Q: What does r²SCAN+rVV10, from the Fermi surface give for CaAu3Ge [P4/nmm]?
A: The mean free-carrier plasma frequency ω$_{pl}$ is 4.57 eV.

Q: What does r²SCAN, from the optical spectrum give for Ga$_{6}$Co$_{5}$Mn [No. 123]?
A: The plasma frequency of the conduction electrons is 4.13 eV.

Task: estimate the HSE result for Ru$_{4}$MnSr$_{10}$O$_{20}$ [No. 87].
Answer: computed band gap 0.46 eV

Q: What does Boltzmann equation in the hybrid HSE06 give for cesium ozonide (CsO$_{3}$) [No. 14]?
A: The mean relative phonon linewidth at 300 K (BTE, HSE06) is 75.35 %.

Task: estimate the the Bethe-Salpeter equation for an X-ray absorption spectrum (on r²SCAN's bands) result for BaSb2O6 [P-31m].
Answer: BSE absorption cross-section at the first O K-edge peak 2.33 Mb

Q: What does r²SCAN's bands fitted to HSE06's (with spin-orbit coupling) give for In$_{2}$Cu$_{2}$SiS$_{6}$ [No. 9]?
A: The HSE06+SOC band gap of the bands used is 1.69 eV.

Task: estimate the HSE result for In$_{2}$Ce$_{2}$Ba$_{4}$O$_{11}$ [No. 6].
Answer: computed minimum direct energy gap 3.76 eV

Task: estimate the r²SCAN result for the (20$\bar{1}$) surface of TaOsSr$_{2}$O$_{6}$ [No. 12].
Answer: workfunction 2.88 eV

Q: What does r²SCAN give for Ca3Ga2N4 [C2/c]?
A: The atomic volume is 13.7 A^3/atom.

Task: estimate the perturbation theory (r²SCAN) result for AlZnSbTe [No. 160].
Answer: ε$_{inf}$ specified in the AMSET settings 9.1

Task: estimate the PBEsol, with the gap widened to HSE06's result for AgRbO$_{2}$ [No. 63].
Answer: high-frequency dielectric constant with the band gap corrected to the HSE06 value 3.3 and static dielectric constant ε$_{0}$ with a scissor correction to the HSE06 gap 6.2

Q: What does r²SCAN+rVV10 give for the (310) surface of InY$_{5}$Se$_{4}$ [No. 87]?
A: The surface energy is 0.77 J/m^2.

Task: estimate the r²SCAN+rVV10 result for the (0001) surface of In$_{3}$Te$_{2}$ [No. 166].
Answer: surface energy 0.39 J/m^2

Task: estimate the r²SCAN result for BaTe$_{3}$O$_{7}$ [No. 14].
Answer: E$_{f}$ -1.56 eV/atom

Task: estimate the r²SCAN+U result for iron tungstate (FeWO$_{4}$) [No. 2].
Answer: incompressibility 150 GPa
As measured, FeWO4 (P2/c) has a bulk modulus of 136 GPa (powder, high-pressure XRD to 20 GPa).

Task: estimate the r²SCAN result for the (110) surface of InZn$_{2}$CuS$_{4}$ [No. 31].
Answer: IP 5.55 eV